Compound & Symmetry & Case & Functional & Remark & Result & measured \\
\hline
Rb$_{6}$BaCa$_{4}$Zr$_{3}$O$_{14}$ & C2/m, monoclinic & - & r2SCAN & - & ΔE$_{f}$ -2.8 eV atom⁻¹ & - \\
W4Al & I4/m & - & r2SCAN & - & rigidity modulus 134 GPa; tensile modulus 345 GPa & - \\
MoSi$_{62}$N & R3m, rhombohedral & - & r2SCAN & - & compression modulus 97 GPa & - \\
Rh$_{3}$GaAs & P4/nmm, tetragonal & - & r2SCAN & - & volumetric mass density 10.20 g/cm³; energy above the lowest-energy combination of other phases 41 meV atom⁻¹; cohesive energy 4.96 eV atom⁻¹; DOS at the Fermi level 0.27 per eV per atom & - \\
GaB31N32 & P-43m & - & r2SCAN & - & rigidity modulus 376 GPa; tensile modulus 850 GPa & - \\
AgHgAl(10$\bar{1}$1) surface & P$\bar{3}$m1, trigonal & - & r2SCAN & - & work function Φ 4.2 eV & - \\
Pt$_{4}$CdGa$_{4}$Si$_{3}$ & R3m, rhombohedral & - & r2SCAN & - & ΔE$_{f}$ -0.5 eV atom⁻¹ & - \\
AgCuMgSiTe$_{3}$Se & Pc, monoclinic & - & HSE06 & - & calculated E$_{gap}$ 2.0 eV & - \\
AlAsO$_{4}$(0001) surface & R$\bar{3}$, rhombohedral & - & r2SCAN+rVV10 & - & semilocal IP 9.44 eV; semilocal EA 6.57 eV & - \\
Mn$_{2}$Co$_{2}$PdSb$_{2}$ & P$\bar{4}$m2, tetragonal & - & r2SCAN & - & volumetric mass density 8.42 g/cm³; energy above the lowest-energy combination of other phases 71 meV atom⁻¹; cohesive energy 3.81 eV atom⁻¹; DOS at the Fermi level 0.34 per eV per atom & - \\
Pb$_{2}$ZrTiO$_{6}$ & P4mm, tetragonal & - & HSE06 & - & static relative permittivity 90 & PbZr0.5Ti0.5O3 (tetragonal perovskite, mainly c-axis oriented, slight rhombohedral content, P4mm): static permittivity 250 (film, along c, 300 K, LCR meter) \\
Na$_{4}$InO(1 1 0) surface & F$\bar{4}$3m, cubic & - & r2SCAN & - & surface energy γ 0.2 J m⁻² & - \\
Ca$_{4}$Be$_{3}$(SeO$_{4}$)F$_{12}$ & P1, triclinic & - & r2SCAN+rVV10 & - & calculated E$_{gap}$ 6.0 eV & - \\
Sr$_{4}$PtBO$_{3}$N(1 1 2) surface & P4/nmm, tetragonal & - & LDA & - & work function Φ 2.4 eV & - \\
CsPb$_{10}$ScHfO$_{24}$ & Cm, monoclinic & - & r2SCAN+rVV10 & - & ΔE$_{f}$ -1.4 eV atom⁻¹ & - \\
YTa$_{2}$O$_{5}$N & Pnma, orthorhombic & - & r2SCAN & - & volumetric mass density 8.23 g/cm³; energy above the lowest-energy combination of other phases 62 meV atom⁻¹; cohesive energy 7.38 eV atom⁻¹ & - \\
Ca$_{3}$(AsO$_{4}$)$_{2}$(10$\bar{1}$0) surface & R$\bar{3}$c, rhombohedral & - & r2SCAN & perhaps lowered by a distortion & surface energy γ 1.0 J m⁻² & - \\
CuSeO$_{4}$ & P$\bar{1}$, triclinic & - & r2SCAN+U+rVV10 & - & ΔE$_{f}$ -0.8 eV atom⁻¹ & CuSeO4 (phase not stated): formation enthalpy -480.33 kJ/mol (single crystal, 298 K, solution calorimetry) \\
Ca$_{3}$ReN$_{3}$ & P6$_{3}$/m, hexagonal & - & r2SCAN & - & ΔE$_{f}$ -0.9 eV atom⁻¹ & - \\
chalcopyrite GaAlP$_{2}$ & - & - & HSE06+D3 & - & cell volume per atom 20 Å3/atom & - \\
Cr2RhPt2 & I4/mmm & - & r2SCAN & - & ΔE$_{f}$ -0.3 eV atom⁻¹ & - \\
CaScBO$_{4}$ & Pnma, orthorhombic & - & an estimate of Ce³⁺'s light (PBEsol ΔSCF and a learned potential's force constants, scaled to measurement) & - & estimated photon energy of 5d → 4f emission from trivalent cerium 3.11 eV & - \\
CdZn$_{2}$F$_{6}$ & P4$_{2}$/mnm, tetragonal & - & DD-RSH-CAM with spin-orbit coupling & - & calculated DD-RSH-CAM minimum direct gap minus fundamental gap 0.15 eV & - \\
W4TeS7 & R3m & - & r2SCAN+D4 & - & ΔE$_{f}$ -0.8 eV atom⁻¹ & - \\
Zn$_{2}$SbN$_{3}$ & Imm2, orthorhombic & - & HSE06 & - & calculated minimum direct energy gap 1.00 eV; calculated band gap including spin-orbit coupling 0.96 eV & Zn2SbN3 (alloy, P63mc): band gap 1.55 eV (film, 4.25 K, near-band-edge photoluminescence) \\
CoMnS$_{2}$ & I$\bar{4}$2d, tetragonal & - & r2SCAN & - & magnetic moment 0.5 μB per atom & - \\
Al2Te3 & Cc & (111) surface & r2SCAN & may be polar & surface energy γ 0.4 J m⁻² & - \\
Hf$_{2}$Zr$_{4}$Ru$_{7}$Ag$_{2}$ & I4/mmm, tetragonal & - & r2SCAN & - & cell volume per atom 17 Å3/atom & - \\
HgCd$_{3}$Cl$_{4}$F$_{4}$(0001) surface & P$\bar{3}$m1, trigonal & - & HSE06, as a correction to r2SCAN+rVV10 & the crystal distorts in a learned potential & IP (HSE06) 8.51 eV; EA (HSE06, most stable surface) 4.89 eV & - \\
Lu7AgGe4O20 & P-1 & (10-2) surface & r2SCAN & perhaps lowered by a distortion & surface energy γ 1.0 J m⁻² & - \\
Sc2HfWOs4 & R-3m & (01-15) surface & r2SCAN & - & surface energy γ 2.9 J m⁻² & - \\
MgSiN & P$\bar{3}$m1, trigonal & - & r2SCAN & - & ΔE$_{f}$ -0.7 eV atom⁻¹ & - \\